Simulation summary

Formula; Space group; Case; Functional; Remark; Result; lab value
cubic SnP2; No. 205; -; PBE+D3(BJ); -; ΔEf -0.05 eV/atom; -
orthorhombic MnMoWB2; No. 65; -; SevenNet-l3i5 (machine-learned potential); -; lowest q = 0 optical phonon frequency ν_opt (minus sign if imaginary) 109.2 cm⁻¹; -
cubic InBSCl4; No. 216; -; PBEsol; -; mean density of states in a window of roughly ±0.2 eV centred on EF 1.574 states/eV per atom; -
rhombohedral ordered Ga1.5Al0.5O3; No. 146; -; HSE06@PBE; -; calculated lowest direct bandgap 4.803 eV; Ga1.5Al0.5O3 (alloy, monoclinic beta, C2/m): band gap 5.15 eV (film, XPS energy loss onset)
rhombohedral FePSe3; No. 148; under 6 GPa; PBE+D3(BJ); doubtful; "a 6.136 angstrom; unit cell dimension c 15.47 angstrom; volumetric mass density 6.393 g/cc; average distance from each atom to its closest neighbor 2.296 angstrom; d_min(Fe–first shell) 2.341 angstrom; longest Fe–X distance (X = first-shell neighbor) 2.357 angstrom"; -
pseudobrookite iron(III) titanate; -; (100) in-plane biaxial strain of +3%, no out-of-plane cell relaxation; PBEsol; -; "highest spin moment of any atom 3.869 μB; E_strain 20.18 meV/atom; average of the two in-plane principal stresses (tension taken as positive) 9.278 GPa"; -
YScO3; P63/mmc; -; LDA; -; atomic volume 12.9 Å³ per atom; -
cubic SrB6 (strontium boride); No. 221; -2.4% uniaxial deformation along [110]; r2SCAN; -; lowest q = 0 optical phonon frequency ν_opt (minus sign if imaginary) 158.1 cm⁻¹; -
orthorhombic MoCrW2O12; No. 44; -; PBE; doubtful: it includes the strain energy of another functional's geometry; ΔEf -1.88 eV/atom; -
rhombohedral ZnAlInO4; No. 160; biaxially strained by -1% in the (0001) plane; LDA; -; calculated lowest direct bandgap 1.833 eV; -
rhombohedral W2Ta4HfC7; No. 160; -; PET-OMat-S (machine-learned potential); -; "Hill shear modulus 184.4 GPa; Young's modulus (Voigt–Reuss–Hill average) 461.8 GPa; C11 536.8 GPa; C12 181.7 GPa; C13 209.6 GPa; C33 519.4 GPa"; -
löllingite-type ruthenium diarsenide; -; +0.75% uniaxial deformation along [010]; PBEsol; -; "a 5.417 angstrom; lattice parameter b 6.217 angstrom; unit cell dimension c 2.966 angstrom; volumetric mass density 8.341 g/cc; average distance from each atom to its closest neighbor 2.446 angstrom; d_min(Ru–first shell) 2.446 angstrom"; "RuAs2 (Pnnm): a = 5.428, b = 6.183, c = 2.969 Å (diffraction, on the paper's own axes); unstrained RuAs2 (anduoite (marcasite type), Pnnm): density 8.25 g/cm³"
orthorhombic ZnGeO3 (zinc metagermanate); No. 72; -; PBE; -; ΔEf -1.54 eV/atom; -
10H-zinc(II) sulfide; -; biaxially strained by +1.5% in the (0001) plane; PW91; -; hole conductivity effective mass (directional harmonic mean) 0.379 m_0; unstrained ZnS (phase not stated): hole mass 0.59 m_e
monoclinic ordered GeS0.25Se0.5Te0.25; No. 6; +3.6% uniaxial deformation along [100]; PBE+D2; -; calculated lowest direct bandgap 0.817 eV; -
monoclinic ordered W0.5Mo0.5O3; No. 11; ordered P21/m structure with 33% unlike-atom pairs; HSE06; doubtful: it includes the strain energy of another functional's geometry; total energy with respect to the P21/m configuration with 0% unlike-atom pairs -0.239 meV/atom; -